According to r²SCAN, LaCuSb (space group P63/mmc) has an energy of formation of -0.93 eV/atom.
According to r²SCAN+U, ordered BaHf₀.₅Ti₀.₅O₃ (space group Fm3̄m, No. 225) has an energy of formation of -3.58 eV/atom.
According to r²SCAN, defect chalcopyrite ZnGa₂S₄ (space group I4̄, No. 82) has an electronic permittivity by r2SCAN of 5.50.
At the r²SCAN level, LiBC₈ (space group C2/m, No. 12) shows a volume of 9.4 Å³/atom.
According to a search for hops corrected in HSE06 (with a learned potential, which alone relaxed some or all structures), MgAl₃SnN₅ (space group C222₁, No. 20) has a migration barrier for interstitial Cu along the easiest path, by HSE06 of 1.59 eV.
According to r²SCAN, ordered In₀.₂₅Al₀.₇₅Sb (space group Pmc2₁, No. 26) has a net moment of 0.00 μB/atom.
According to the RPA on formation and cohesion (on r²SCAN's orbitals), tetragonal InTe (space group I4/mcm) (remark: from fcc In) has a formation energy by the RPA of -0.38 eV per atom. As measured, it has a formation enthalpy of -17.2 kcal/mol, or -0.373 eV/atom (298 K).
At the r²SCAN level, ZnTe₂ (space group P4̄2₁m, No. 113) shows an electronic permittivity by r2SCAN of 8.75.
According to HSE06, Be₂V₂O₇ (space group P1̄, No. 2) has a calculated band gap of 3.37 eV.
At the r²SCAN level, ZnBeGe₂N₄ (space group I4̄, No. 82) shows a shear modulus of 124 GPa and a Young's modulus of 308 GPa.
According to r²SCAN, a neutral Na vacancy in NaBa2Y3Ag3Te9 (space group Cmcm) (Na-rich) has a defect formation energy of 2.53 eV.
At the r²SCAN+rVV10 level, a kesterite Ag₂CdSnSe₄(001) slab (remark: may be polar) shows a surface energy of 0.58 J/m2.
According to r²SCAN, SrTh₃Al₈ (space group P6/mmm, No. 191) has a bulk modulus of 77 GPa.
At the r²SCAN+rVV10 level, Ru₃BiSb₅ (space group P2₁, No. 4) shows a net moment of 0.00 μB/atom.
According to r²SCAN, TaMnGa₂Al₄ (space group P4/mmm, No. 123) has a density of 6.71 g/cm³, an energy above competing phases of 30 meV/atom, a cohesive energy of 4.15 eV/atom and a states at Fermi level of 0.18 per eV per atom.
According to r²SCAN+U, double perovskite La₂MgTiO₆ has a volume of 12.2 Å³/atom. Experimentally, it has a volume of 12.10 Å³/atom (diffraction).
At the HSE06 level, LaZnAsO (space group R-3m) shows a calculated least direct gap of 1.66 eV and a calculated band gap with spin-orbit coupling of 1.55 eV. In experiments on LaZnAsO (phase not stated), the band gap is 1.5 eV (approximate). In experiments on LaZnAsO (tetragonal ZrCuSiAs-type, P4/nmm), the band gap is 1.5 eV (quoted from earlier work).
At the r²SCAN+rVV10 level, TiSi₇C₈ (space group F4̄3m, No. 216) shows a shear modulus of 159 GPa and a Young's modulus of 383 GPa.
At the G₀W₀@r²SCAN level, K₃Ba₂TaO₆ (space group C2/m, No. 12) shows a calculated band gap by G0W0 of 5.05 eV.
According to r²SCAN, Sc2Hf3Pt3Cu2Sn5 (space group C2) has a net moment of 0.00 μB/atom.
At the r²SCAN+rVV10 level, the (100) surface of PaOI3 (space group Pnma) shows a surface energy of 0.13 J/m2.
At the r²SCAN level, CoPt (space group P6₃/mmc, No. 194) shows a largest atomic moment of 2.25 μB, a magnetisation of 1.07 T, a size of the spin polarisation at Fermi level of 54 % and a lead of parallel spins over the best other order of 12 meV per magnetic atom. Experiment gives CoPt (CuAuI type, P4/mmm) an ordered moment of 1.6 μB (for Co, ordered). Experiment gives CoPt (L1_0, P4/mmm) a saturation magnetisation of 1.01 T.
At the PBEsol level, a Ti₂IrO₆(110) slab (space group P4₂/mnm, No. 136) shows a surface energy of 0.94 J/m2.
According to r²SCAN, a LaScO₃(112̄0) slab (space group R3c, No. 161) has an ionization energy of 5.96 eV.
According to r²SCAN+rVV10, BC₃₅N₂ (space group Cm, No. 8) has a net moment of 0.00 μB/atom.
At the r²SCAN level, L12 Ni3Pt (space group Pm-3m) shows a net moment of 0.71 μB/atom. In experiments on it, the saturation moment per atom is 0.38 μB (Cu3Au type (L1_2), ordered, annealed, ordered; extrapolated to 0 K).
According to r²SCAN, Pt₄CuB₂ (space group P3̄m1, No. 164) has a volume of 12.7 Å³/atom.
According to r²SCAN, a H interstitial defect in Ni₅Pt₂Ge (space group Immm, No. 71) (remark: in a cell of 8 atoms) has a binding energy of one added H atom of -0.24 eV and a volume that one added H atom takes up of 1.7 Å³.
At the r²SCAN+rVV10 level, ordered ThCd₀.₅Zn₀.₅AsN (space group P2/m, No. 10) shows a bulk modulus of 101 GPa.
At the r²SCAN level, HfGaAlGe (space group I4̄m2, No. 119) shows a density of 8.56 g/cm³, a cohesive energy of 4.52 eV/atom and a states at Fermi level of 0.436 per eV per atom.
At the r²SCAN level, CaSc4O6 (space group Cmcm) shows an energy of formation of -3.47 eV/atom.
According to r²SCAN, Fe₆GeB₂ (space group Immm, No. 71) has a net moment of 1.59 μB/atom.